Calculated properties

DFT-HSE06 gives PrSc3B4O12 (R32, no. 155) a calculated band gap of 5.13 eV. DFT-PBEsol gives ordered Sc0.25Ga0.5Al0.25N (P-42m, no. 111) a lowest optical phonon at the zone centre (negative if imaginary) of 181.6 cm⁻¹. DFT (LDA) predicts that CdSnTe2 (P4mm) has a density of states within about 0.2 eV of the Fermi level of 0.404 states/eV per atom. GW (G0W0@PBE) predicts that ordered Si0.5Ge0.5 (I-4m2, no. 119) has a calculated smallest direct gap of 1.032 eV. DFT (LDA) gives SrGa2 (P6/mmm, no. 191) a volume of 24.0 Å³ per atom. PET-OMat-S (machine-learned potential) predicts that ordered MgGe0.5Si0.5N2 (Pc, no. 7) (+2.25% uniaxial strain along [100]) has a volume of 11.6 Å³ per atom. DFT-r2SCAN gives IrRh (Pmm2, no. 25) a density of states within about 0.4 eV of the Fermi level of 1.075 states/eV per atom. DFT-PBEsol gives ordered AlP0.375As0.625 (Pm, no. 6) (-3.6% uniaxial strain along [001]) a calculated band gap of 0.93 eV. PET-OMat-S (machine-learned potential) gives RuNiCuAl3 (Amm2, no. 38) a bulk modulus of 157 GPa. DFT-r2SCAN gives In3GaP4 (I-43m) a density of states within about 0.2 eV of the Fermi level of 0.296 states/eV per atom. DFT-PBEsol gives CuPt-ordered In0.5Al0.5P (at 1 GPa) (remark: without LO-TO splitting) a top optical phonon of 424 cm⁻¹. EAM (force field) predicts that B2 TiFe (+1.2% biaxial strain in the (001) plane) has a lowest optical phonon at the zone centre (negative if imaginary) of 256.5 cm⁻¹. DFT-PBEsol gives ordered Ga0.5Al0.5P0.375As0.625 (Pm, no. 6) a lattice constant a of 6.822 Å, a lattice constant b of 3.941 Å, a lattice constant c of 12.96 Å, a density of 4.071 g/cm³, a mean distance to the nearest neighbour of 2.397 Å and a β of the conventional cell of 90.00 °. PBEsol+D3(BJ) gives an ultrathin sheet of SnS2 (remark: without LO-TO splitting) a top optical phonon of 367 cm⁻¹. PET-OMat-S (machine-learned potential) predicts that Fe2PtNi9 (P4/mmm, no. 123) (+1% uniaxial strain along [100]) has a volume of 11.4 Å³ per atom. DFT-PBEsol gives CaZrCo4Si4 (C2/m, no. 12) an energy of formation of -0.77 eV per atom. DFT-PBEsol gives Y2Si2O7 (Fd-3m, no. 227) (at 6 GPa) a calculated smallest direct gap of 5.099 eV. As measured, PbF2 (Fm-3m) has a volume of 17.46 Å³/atom (diffraction). DFT-PBE gives PbF2 (Fm-3m, no. 225) a volume of 18.0 Å³ per atom. DFT-PBE predicts that tetragonal PbTiO3 (P4mm) (+0.75% uniaxial strain along [110]) has a mean transverse strain of -0.390 %. HSE06@PBE predicts that ordered Sn0.25Si0.75C (P-43m, no. 215) has a calculated band gap of 2.48 eV. DFT-PBEsol gives BeMg3O4 (P3m1, no. 156) a volume of 10.7 Å³ per atom. rSCAN predicts that ordered YGa1.5Al0.5N3 (P3m1, no. 156) has a calculated band gap of 1.53 eV. MACE-MPA-0+D3(BJ) (machine-learned potential) gives CdZnPbO4 (Pmma) an energy of formation of -1.28 eV per atom. DFT-PBEsol predicts that LiAgTaNbO6 (R3, no. 146) has a calculated band gap of 2.06 eV.